Task: estimate the r2SCAN+rVV10 result for Al2TeO6 (P-31m).
Answer: computed band gap 2.55 eV

Task: estimate the r²SCAN result for Pb₂CdF₆ (Immm).
Answer: computed band gap 4.26 eV

Task: estimate the r2SCAN+U result for Sr₂CuFeO₆ (Fm3̄m).
Answer: computed band gap 0.00 eV

Q: What does r²SCAN give for TmPtP (P6̄m2) (remark: 4f levels left out)?
A: The computed band gap is 0.00 eV.

Q: What does vdW-DF-cx give for CaIn₂O₂Cl₄ (C2/m)?
A: The computed band gap is 3.21 eV.

Q: What does r2SCAN+rVV10 give for TlOBr (Pmmn)?
A: The computed band gap is 1.00 eV.

Q: What does r2SCAN+rVV10 give for Y₇S₈ (Fm3̄m)?
A: The computed band gap is 0.00 eV.

Q: What does r²SCAN give for TmScS3 (R-3) (remark: 4f levels left out)?
A: The computed band gap is 2.34 eV.

Q: What does HSE06 give for LiIrSe₂ (P3m1)?
A: The computed band gap is 1.94 eV.

Task: estimate the DD-r2SCANH with spin-orbit coupling result for TlBiO2 (P21/m).
Answer: computed band gap 2.33 eV

Task: estimate the HSE06 result for layered perovskite NaYTiO₄ (P4̄2₁m).
Answer: computed band gap 4.29 eV

Task: estimate the HSE06 result for gallium oxyhydroxide (P2₁2₁2₁).
Answer: computed band gap 5.29 eV
When GaO(OH) (α, orthorhombic, Pnma) is measured, the optical gap is 5.27 eV (direct allowed, sol-gel film on quartz annealed at 300 C, UV-VIS absorption).

Task: estimate the r²SCAN result for LuRuSi (P4/nmm).
Answer: computed band gap 0.00 eV

Task: estimate the r2SCAN+rVV10 result for dicesium zinc tetrachloride (P2₁/m).
Answer: computed band gap 5.19 eV

Task: estimate the r2SCAN+rVV10 result for MgHgO₂ (R3̄m).
Answer: computed band gap 2.32 eV

Task: estimate the r2SCAN+rVV10 result for CeZrSb (P4/nmm).
Answer: computed band gap 0.00 eV

Task: estimate the PBE result for CsIr (Cmcm).
Answer: computed band gap 0.00 eV

Q: What does PBEsol give for Sc₂Rh₄PtB₂Te (P4/mbm)?
A: The computed band gap is 0.00 eV.

Task: estimate the HSE06 result for Ca₃H₂F₄ (P3̄m1).
Answer: computed band gap 6.48 eV

Q: What does HSE06 give for Be3ZnPo2Te2 (C2)?
A: The computed band gap is 2.43 eV.

Task: estimate the r²SCAN result for ditantalum boride (Cmcm).
Answer: computed band gap 0.00 eV
As measured, Ta2B (C16 (Al2Cu type), I4/mcm) has a band gap of 0 eV (a metal, no gap).

Q: What does HSE06 give for ZnSbO₂Cl (P4mm)?
A: The computed band gap is 3.06 eV.

Q: What does HSE06 give for Sr₂CuO₂Cl (R3̄m)?
A: The computed band gap is 4.23 eV.

Q: What does PBE give for AcS (Fm3̄m)?
A: The computed band gap is 0.00 eV.

Q: What does DD-r2SCANH with spin-orbit coupling give for cubic lithium cesium molybdate?
A: The computed band gap is 8.38 eV.
When it is measured, the optical gap is 4.2 eV (single crystal, optical absorption edge).

Q: What does r²SCAN give for SmCoC₂ (Amm2) (remark: 4f levels left out)?
A: The computed band gap is 0.00 eV.

Q: What does r2SCAN+rVV10 give for ThIrGe₃ (I4mm)?
A: The computed band gap is 0.00 eV.

Q: What does HSE06 give for PdInCl7 (C222)?
A: The computed band gap is 2.26 eV.

Task: estimate the PBE result for ZrTiAs (P4/nmm).
Answer: computed band gap 0.00 eV

Task: estimate the DD-r2SCANH result for LiBO2 (I-42d).
Answer: computed band gap 11.44 eV
In the lab, LiBO2 (P21/c) shows an optical gap of 7.56 eV (vacuum-UV transmission cutoff).

Q: What does r²SCAN give for Rh₂PtCu (R3m)?
A: The computed band gap is 0.00 eV.

Task: estimate the HSE06+D3 result for PbCd(BO₃)₂ (R3̄).
Answer: computed band gap 3.09 eV